- BaCuSn$_{2}$ (Cmcm): PET-OMat-S (machine-learned potential) bulk modulus 44 GPa
- Pd2Co3Ni2 (R3m): SevenNet-0 (machine-learned potential) bulk modulus 222 GPa
- LaZrAs$_{2}$ (R$\bar{3}$m): SevenNet-l3i5 (machine-learned potential) bulk modulus 88 GPa
- Ba$_{2}$Sc$_{2}$O$_{5}$ (P4/mmm): r2SCAN bulk modulus 116 GPa
- WGe (P4/nmm): r2SCAN bulk modulus 215 GPa
- Pb$_{3}$BeSSe$_{3}$ (Cm): MACE-MPA-0 (machine-learned potential) bulk modulus 21 GPa
- ReMn$_{2}$Ga (Fm$\bar{3}$m): MACE-MPA-0 (machine-learned potential) bulk modulus 214 GPa
- TiAl$_{7}$ (Fm$\bar{3}$m): PET-OMat-S (machine-learned potential) bulk modulus 92 GPa
- ZnPbO$_{3}$ (R32): r2SCAN bulk modulus 152 GPa
- TaIr2Co (Amm2): MACE-MPA-0 (machine-learned potential) bulk modulus 319 GPa
- Sc$_{3}$BiO (Pm$\bar{3}$m), in the Sc$_{3}$InO lattice: MACE-MPA-0 (machine-learned potential) bulk modulus 112 GPa
- IrPt (I4$_{1}$/amd): SevenNet-0 (machine-learned potential) bulk modulus 278 GPa; vs experiment: Ir0.5Pt0.5 (fcc solid solution, Fm-3m): bulk modulus = 321 GPa (300 K, synchrotron XRD in diamond anvil cell)
- MgBeCd2Te4 (P3m1): r2SCAN bulk modulus 42 GPa
- Zr$_{6}$MoCu (Pmmm): MACE-MPA-0 (machine-learned potential) bulk modulus 102 GPa
- Fe$_{7}$Pb (I4/mmm): PBEsol bulk modulus 174 GPa
- Zr$_{3}$GeP (Cmcm): r2SCAN bulk modulus 125 GPa